DFT results

PBEsol gives the silver palladium iron oxide AgPd2FeO4 (C2/m) ((001) biaxial strain, ε = -3%) (remark: doubtful) an E_strained − E_unstrained of 20.87 meV/atom.
LDA gives zinc-blende AlP (under uniaxial strain of +2.4% in the [110] direction) a computed band gap E_g of 1.26 eV. Measurements on unstrained AlP (F-43m) find a band gap of 2.43 eV.
PBEsol gives Fe2AsBr (P-6m2) (FM) a computed band gap E_g of 0.00 eV.
PBE predicts that 3R-CuAlO2 has an electron effective mass m* of 0.66 m_e.
PBEsol gives rock-salt ZrN (Fm-3m) (remark: doubtful) an electronic DOS in a window of about ±0.2 eV centered on the Fermi energy of 0.317 states/eV per atom.
PET-MAD-S 1.6 (machine-learned potential) predicts that the lanthanum aluminum phosphide La3AlP (Pm-3m) has a volume of 34.1 Å³/atom.
AM05 predicts that rutile VO2 (P4_2/mnm) (remark: doubtful: it includes the strain energy of another functional's geometry) has a formation energy from the elements of -2.35 eV/atom. When it is measured, the formation enthalpy is -713 kJ/mol (tetragonal).
r2SCAN gives Ba2TiPbO6 (P4/mmm) a formation energy from the elements of -2.63 eV/atom.
PBE predicts that GaAlN2 (P3m1) (+2% uniaxial strain along [1-100]) has a m_h* (harmonic average over directions) of 0.605 m_e, an E_strained − E_unstrained of 4.044 meV/atom and a uniaxial normal stress (compression negative) of 5.915 GPa.
LDA gives SnSi3C2Ge2 (Pmm2) (+2.4% biaxial strain parallel to (001), zero out-of-plane strain) an electronic DOS in a window of about ±0.2 eV centered on the Fermi energy of 0.264 states/eV per atom.
PBEsol predicts that HfNb2MoN4 (P2/m) (+3% biaxial strain in the (001) plane) has a lattice parameter a of 5.188 Å, a lattice parameter b of 3.013 Å, a lattice parameter c of 5.695 Å, a D_calc of 9.630 g/cc, a mean NN distance of 2.234 Å and a d_min(Nb–first shell) of 2.234 Å.
r2SCAN gives the zirconium tungsten sulfide ZrWS4 (P-6m2) (remark: doubtful) an electronic DOS in a window of about ±0.2 eV centered on the Fermi energy of 0.166 states/eV per atom.
PBE gives stumpflite (PtSb) ((11-20) biaxial strain, ε = -1%) a volume of 21.2 Å³/atom. Measurements on unstrained PtSb (P63/mmc) find a volume of 20.20 Å³/atom (diffraction).
PET-OMat-S (machine-learned potential) predicts that LuOF (R-3m) has a lowest zone-center optical phonon frequency (negative if imaginary) of 98.87 cm-1.
PBEsol gives Mg2SnS3 (Immm) (remark: without LO-TO splitting) a maximum zone-center phonon frequency (no LO-TO splitting) of 277 cm-1.
PBE predicts that the Co-Rh-Al compound Co3RhAl4 (Im-3m) has a lowest zone-center optical phonon frequency (negative if imaginary) of 170.0 cm-1.